crystal; symmetry; experiment; functional; volume [A^3/atom]
Ga4PAs3; Cm, No. 8; -; DFT (PBE); 23
rhenium; P63/mmc, No. 194; -; DFT (PBE); 15
face-centered cubic palladium; -; volume 14.71 Å³/atom (diffraction); DFT-LDA; 14
rock-salt CaTe; Fm-3m; volume 31.93 Å³/atom (diffraction); PBEsol+D3(BJ); 30
FeNiB2; Pmn21; -; DFT (PBEsol); 8
fergusonite lutetium orthotantalate; C2/c, No. 15; LuTaO4 (P2/c): volume 11.92 Å³/atom (diffraction); DFT (PBE); 12
FeCoNi2B2; Fmm2, No. 42; -; DFT (PBEsol); 9
MoCrC2; P-3m1, No. 164; -; SevenNet-0 (machine-learned potential); 10